| Crystal | Space group | System | Functional | Result | lab value |
|---|---|---|---|---|---|
| Ti₅Cu₁₃Se₁₆ | Pmm2 | - | r²SCAN+rVV10 | ρ 5.55 g/cm³; energy above the convex hull of competing phases 54 meV atom⁻¹; atomisation energy per atom 4.21 eV/atom | - |
| La2ZnTiO6 | R-3 | - | DFT-r2SCAN | volume per atom 12.3 Å^3/atom | La2ZnTiO6 (P21/c): volume 12.33 Å³/atom (diffraction) |
| CoMnSc₂ | I4/mmm | - | DFT-PBE | magnetic moment per atom 0.00 μB per atom | - |
| Fe₂SrBaO₄ | I4̄2m | - | r²SCAN+U+rVV10 | calculated band-gap energy 0.94 eV | - |
| RhNi₃MnLu | R3m | - | DFT-r2SCAN | calculated band-gap energy 0.00 eV | - |
| KTiCl3 | C2/c | - | r²SCAN+U+rVV10 | volume per atom 25.4 Å^3/atom | - |
| W₂V₂Ta₈O₇ | Cmmm | - | DFT-PBE | formation enthalpy -1.46 eV/atom | - |
| CdNaCsTe₂ | Cmme | - | HSEsol | formation enthalpy -0.96 eV/atom | - |
| MoCrO₄ | Cmmm | - | r²SCAN+U | maximum atomic magnetic moment μ_max 2.43 μB; magnetization 0.73 T; energetic preference for ferromagnetism over the lowest-lying alternative ordering 15 meV per magnetic atom | - |
| Pd₄NiSrSb₃ | Cmc2₁ | no spin | DFT-r2SCAN | volume per atom 20.6 Å^3/atom | - |
| ZnNi₄La | P6̄m2 | - | DFT-r2SCAN | elastic shear modulus 54.3 GPa; modulus of elasticity 144 GPa | - |
| bixbyite V₂O₃ | - | - | DFT-r2SCAN | volume per atom 10.2 Å^3/atom | V2O3 (R-3c): volume 9.88 Å³/atom (diffraction) |